Simulation summary

Ta2MoCo9 (R3m); EAM (force field); volume 12.2 Å³ per atom
Co2NiSi6 (Cmcm); PBE; volume 12.9 Å³ per atom
tetragonal gamma-LiAlO2, +0.8% biaxial strain in the (001) plane; PBEsol; volume 10.6 Å³ per atom [experimental value: unstrained LiAlO2 (P41212): volume = 10.52 Å³/atom (diffraction)]
D022 NbPd3 (I4/mmm); PBE; volume 15.6 Å³ per atom [experimental value: volume = 15.01 Å³/atom (diffraction)]
TlNa2AgO2 (I4mm); PBEsol; volume 17.3 Å³ per atom
In3GaN4 (P3m1); PBE; volume 15.0 Å³ per atom
PtTe2 (P-3m1); rev-vdW-DF2; volume 25.0 Å³ per atom [experimental value: volume = 24.43 Å³/atom (diffraction)]
NiCdIn8 (C222); SevenNet-l3i5 (machine-learned potential); volume 25.2 Å³ per atom
TiSiO4 (F-43m), at 5 GPa; r²SCAN; volume 19.7 Å³ per atom
BiCoO3 (R3c), +1% biaxial strain in the (0001) plane; PBEsol; volume 11.0 Å³ per atom
PdGe (P6_3/mmc); RPBE (remark: doubtful: it relaxed to a cell whose proportions differ from the given one's by over 8%); volume 17.8 Å³ per atom [experimental value: PdGe (Pnma): volume = 15.75 Å³/atom (diffraction)]
Sr2OS (R-3m); PET-MAD-S 1.6 (machine-learned potential); volume 21.9 Å³ per atom